{"compound": "beta-Nb2C", "space_group": "P-31m, no. 162", "system": "W(Nb), 1 in 18", "method": "r2SCAN", "cell parameter a [Å]": 5.419, "lattice constant c [Å]": 4.931, "average distance from the dopant site to its 3 nearest neighbors [Å]": 2.138, "relative change in volume per atom [%]": -0.779}
{"compound": "Ag4Zn2Al", "space_group": "Cmmm, no. 65", "method": "r2SCAN", "cell parameter a [Å]": 6.886, "length of lattice vector b [Å]": 8.410, "lattice constant c [Å]": 4.094}
{"compound": "K2PdTe2", "space_group": "Immm, no. 71", "method": "HSE06", "remark": "doubtful: it includes the strain energy of another functional's geometry", "formation enthalpy [eV atom⁻¹]": -0.97}
{"compound": "La5Ge2Sb", "space_group": "Fmmm, no. 69", "system": "neutral Ge(i), 32-atom cell, from the pure elements", "method": "LDA", "remark": "doubtful: it includes the strain energy of another functional's geometry", "defect formation enthalpy ΔHf [eV]": -0.61}
{"compound": "YScN2", "space_group": "R3m, no. 160", "system": "Si(N) (site 8 of 8), 1 in 24", "method": "r2SCAN", "total magnetization of the cell [μ_B]": 1, "maximum spin magnetic moment on a single atom [μ_B]": 0.334}
{"compound": "BaCa2Mg2In2", "space_group": "R-3m, no. 166", "method": "PBEsol", "volume [Å³/atom]": 31.8}
{"compound": "LaCo", "space_group": "R-3m", "system": "Ni substituting for Co, 1 in 14", "method": "WC", "remark": "doubtful: it includes the strain energy of another functional's geometry", "energy of substitution [eV]": -0.32}
{"compound": "BaS2", "space_group": "C2/c, no. 15", "system": "Te(S), 1 in 16", "method": "HSE06@PBE", "calculated widest band gap in the vicinity of the Fermi level [eV]": 2.329, "calculated energy of the lowest unoccupied state relative to the highest occupied state [eV]": 2.329, "measured": "BaS2 (C2/c): band gap 2.72 eV (nanostructure, diffuse reflectance)"}
{"compound": "Pb8SeS5Te2", "space_group": "Fmm2, no. 42", "method": "PET-OMat-S (machine-learned potential)", "formation enthalpy [eV atom⁻¹]": -0.48}
{"compound": "CaZn3F8", "space_group": "Cm, no. 8", "system": "neutral F(i), 36-atom cell", "method": "DD-r2SCANH", "calculated widest band gap in the vicinity of the Fermi level [eV]": 7.472, "calculated energy of the lowest unoccupied state relative to the highest occupied state [eV]": 2.019, "total magnetization of the cell [μ_B]": 1, "maximum spin magnetic moment on a single atom [μ_B]": 0.643}
{"compound": "Hf4C3S", "space_group": "R-3m, no. 166", "system": "neutral C(S), 32-atom cell", "method": "HSE06", "DOS near EF (about ±0.4 eV) [states/eV per atom]": 0.181}
{"compound": "Mg3Y2Co2", "space_group": "Cmmm, no. 65", "system": "neutral Y(Co), 35-atom cell, from the pure elements", "method": "r2SCAN", "remark": "doubtful: the cells may be in different spin or electronic states, so their differences needn't come from the stated change", "defect formation enthalpy ΔHf [eV]": 0.46}
{"compound": "CrRu2", "space_group": "C2/m, no. 12", "system": "(100) surface, 9.3 Å film", "method": "HSE06", "work function φ [eV]": 4.33}
{"compound": "TaW4Mo4", "space_group": "I4/mmm, no. 139", "method": "HSE12s", "DOS near EF (about ±0.2 eV) [states/eV per atom]": 0.363}
{"compound": "TlInBr3", "space_group": "R3, no. 146", "method": "HSE06", "cell parameter a [Å]": 8.046, "lattice constant c [Å]": 20.35}
{"compound": "TiNi3Si8", "space_group": "R-3m, no. 166", "system": "Pd(Ni) (site 2 of 2), 1 in 12", "method": "optB88-vdW", "remark": "doubtful: it includes the strain energy of another functional's geometry", "energy of substitution [eV]": 0.62}
{"compound": "In7GaP4As4", "space_group": "Pmm2", "system": "neutral In vacancy (site 2 of 4), 32-atom cell, from the pure elements", "method": "BLYP", "remark": "doubtful: it includes the strain energy of another functional's geometry", "defect formation enthalpy ΔHf [eV]": 2.29}
{"compound": "NaBi3O4Br2", "space_group": "Amm2, no. 38", "system": "(110) surface, 5.9 Å film", "method": "N12", "remark": "doubtful: it includes the strain energy of another functional's geometry", "surface energy γ [J m⁻²]": 0.47}
{"compound": "Rh5Si3", "space_group": "Pbam, no. 55", "system": "(010) surface, 5.1 Å film", "method": "r2SCAN", "work function φ [eV]": 4.24}
{"compound": "Ca3Ni7Si2", "space_group": "R-3m", "method": "TM", "volume [Å³/atom]": 14.4}
{"compound": "Ba6Pt2Au", "space_group": "P-31m, no. 162", "system": "(10-10) surface, 13.7 Å film", "method": "r2SCAN", "DOS near EF (about ±0.2 eV) [states/eV per atom]": 0.747}
{"compound": "Ni2CuAl", "space_group": "R-3m, no. 166", "system": "Si(Al), 25% Si", "method": "BEEF-vdW", "remark": "doubtful: the run may have ended in a false, metastable or unconverged electronic or spin state", "total magnetization of the cell [μ_B]": 0.013, "maximum spin magnetic moment on a single atom [μ_B]": 0.283}
{"compound": "Hf2ZrSeTe5", "space_group": "P3m1, no. 156", "system": "Y(Hf) (next to 3 Se and 3 Te), 12.5% Y", "method": "r2SCAN+D3(BJ)", "DOS near EF (about ±0.4 eV) [states/eV per atom]": 0.193}
{"compound": "Fr4AuBr3", "space_group": "Cmmm, no. 65", "system": "Ag(Au), 1 in 4", "method": "HSE06", "calculated widest band gap in the vicinity of the Fermi level [eV]": 2.539, "calculated energy of the lowest unoccupied state relative to the highest occupied state [eV]": 2.539}
{"compound": "LaScNi10", "space_group": "Pmmm, no. 47", "system": "neutral V(Ni) (site 5 of 5), 24-atom cell, from the pure elements", "method": "r2SCAN", "defect formation enthalpy ΔHf [eV]": 1.70}
{"compound": "Ti2Si2MoC5", "space_group": "R3m, no. 160", "system": "Sb(Si) (site 2 of 2), 1 in 8", "method": "r2SCAN", "energy of substitution [eV]": 2.48}
{"compound": "TaVGe", "space_group": "Pnma, no. 62", "system": "Zr(V), 25% Zr", "method": "vdW-DF2", "DOS near EF (about ±0.4 eV) [states/eV per atom]": 0.434}
{"compound": "Pd3Au4Cu", "space_group": "C2/m, no. 12", "method": "PBEsol", "compression modulus [GPa]": 186}
{"compound": "La2YNi2B2N3", "space_group": "I4/mmm, no. 139", "system": "O(N) (next to 1 B), 1 in 15", "method": "HSE06", "energy of substitution [eV]": -2.43}
{"compound": "Po2S3O", "space_group": "Pn-3m, no. 224", "method": "rSCAN", "remark": "doubtful: it includes the strain energy of another functional's geometry", "ΔE_mix vs. Fm-3m PoO2 and Fm-3m PoS2 [meV per atom]": 258.4}
{"compound": "ordered Ge0.1875Si0.8125", "space_group": "C2, no. 5", "system": "neutral V(Ge) (site 2 of 2), 48-atom cell", "method": "r2SCAN", "average outward relaxation of the first-neighbor shell around the defect [Å]": -0.294, "displacement d_max of the most displaced host atom [Å]": 0.412}
{"compound": "Ti2NbCo3", "space_group": "Imma, no. 74", "method": "MS-PBEl", "remark": "doubtful: it includes the strain energy of another functional's geometry", "formation enthalpy [eV atom⁻¹]": -0.33}